Mg2PbSn2S5 [I4/mmm] (+2% biaxial strain in the (001) plane, other dimensions held) was studied in PBE, where its energy relative to the unstrained cell equals 7.221 meV/atom and its mean in-plane stress, positive in tension equals 2.448 GPa.
AlSb [Immm] was studied in PBE, where its volume equals 23 Å³ per atom. In experiments on AlSb (F-43m), the volume is 28.86 Å³/atom (diffraction).
PbGeSi₄ [No. 156] was studied in PET-MAD-S 1.6 (machine-learned potential), where its elastic constant C44 equals 33.75 GPa, its Poisson's ratio (Hill average) equals 0.259, its longitudinal speed of sound in a polycrystal equals 5.039 km/s, its transverse speed of sound in a polycrystal equals 2.874 km/s and its elastic Debye temperature equals 331.1 K.
Within rVV10, SnCdS2 [P4mm] (at 2 GPa) (remark: doubtful) is found to have a density of states within about 0.4 eV of the Fermi level of 0.162 states/eV per atom.
Within MACE-MPA-0+D3(BJ) (machine-learned potential), YAlO₃ [No. 12] is found to have a shear modulus (Hill average) of 75.12 GPa, a Young's modulus (Hill average) of 195.6 GPa, a Poisson's ratio (Hill average) of 0.302, a longitudinal speed of sound in a polycrystal of 7.382 km/s, a transverse speed of sound in a polycrystal of 3.932 km/s and an elastic Debye temperature of 584.5 K. Experiment gives YAlO3 (Pnma) a longitudinal speed of sound of 8.127 km/s (isotropic value from measured K). Experiment gives YAlO3 (perovskite structure, Pnma) a transverse speed of sound of 4.57 km/s (polycrystal).
Within PBE+D3(BJ), TiF₂Br₂ [No. 65] ((010) in-plane biaxial strain of +1%) is found to have a volume of 25 Å³ per atom.
Within PBE, Li₂OsFeN₆ [No. 148] (under 8 GPa) is found to have a lattice constant a of 5.107 Å, a lattice constant c of 12.08 Å, a density of 6.280 g/cm³, a mean distance to the nearest neighbour of 1.880 Å, a shortest distance from Os to its first shell of neighbours of 1.926 Å and a longest distance from Os to its first shell of neighbours of 1.926 Å.
ScSi3 [Pm-3m] was studied in LDA, where its volume equals 15 Å³ per atom.
MgNiO2 [C2/m] was studied in r2SCAN (remark: not the ground state), where its mean electron mass equals 1.44 electron masses.
rock-salt ZnO [Fm-3m] was studied in PBE+D2 (remark: doubtful: it includes the strain energy of another functional's geometry), where its energy relative to the wurtzite structure equals 144.5 meV/atom.
A sheet of GeBi₂Te₄ (+2% uniaxial strain along the shortest lattice vector) was studied in WC (remark: doubtful), where its electron affinity equals 4.5 eV.
rhombohedral K₂Sn₂O₃ was studied in SevenNet-0 (machine-learned potential), where its lowest optical phonon at the zone centre (negative if imaginary) equals -79.25 cm⁻¹.
Cs₂VO₃F [No. 62] was studied in PBE+U, where its volume equals 24 Å³ per atom.
Within PBE, ordered SrZr₀.₅Hf₀.₅O₃ [No. 87] is found to have a calculated smallest direct gap of 4.029 eV.
Within PBE, MgCdSe2 [P3m1] (P3m1 order with 12% unlike pairs) is found to have a volume of 28 Å³ per atom.
NbTe₂ [No. 205] was studied in PBEsol, where its density equals 7.414 g/cm³, its mean distance to the nearest neighbour equals 2.789 Å, its lattice constant a equals 6.781 Å and its mean distance from the Nb site to its 6 nearest neighbours equals 2.789 Å. In experiments on NbTe2 (hexagonal), the density is 7.6 g/cm³ (298 K).